GaAl₂N₃ (space group I4/mmm) (-2.4% isotropic strain within the (001) plane) was studied in HSE, where its computed band gap equals 3.98 eV. As measured, GaAl2N3 (alloy, P63mc) has a band gap of 4.87 eV (film, optical transmittance and reflectance).
Within PET-OMat-S (machine-learned potential), BaZnAuGa₂ (space group Imm2) is found to have a bulk modulus of 51 GPa.
Bi₄O₇ (space group P1̄) (+2% isotropic strain within the (001) plane) was studied in GGA-PBEsol (remark: without LO-TO splitting), where its highest zone-center phonon equals 620 cm⁻¹.
Sr₃Lu₄O₉ (space group R3) was studied in GGA-PBEsol, where its bulk modulus equals 126 GPa.
Within r²SCAN, ZrAuAl (space group F4̄3m) is found to have a density of 8.412 g/cm³, a mean distance to the nearest neighbour of 2.724 Å, a lattice constant a of 6.290 Å and a mean distance from the Zr site to its 4 nearest neighbours of 2.724 Å.
Within PET-MAD-S 1.6 (machine-learned potential), Ba4As5P7 (space group P1) is found to have a formation energy of -0.77 eV per atom.
HfZrRe₄ (space group F4̄3m) was studied in r²SCAN, where its density of states within about 0.2 eV of the Fermi level equals 1.008 states/eV per atom, its Drude plasma energy (mean over directions) equals 5.651 eV and its resistivity times mean free path, ρλ (mean over directions) equals 7.287 10⁻¹⁶ Ω m².
SnGe₄C (space group Imm2) (at p = 3 GPa) was studied in HISS, where its volume equals 19.4 Å³ per atom.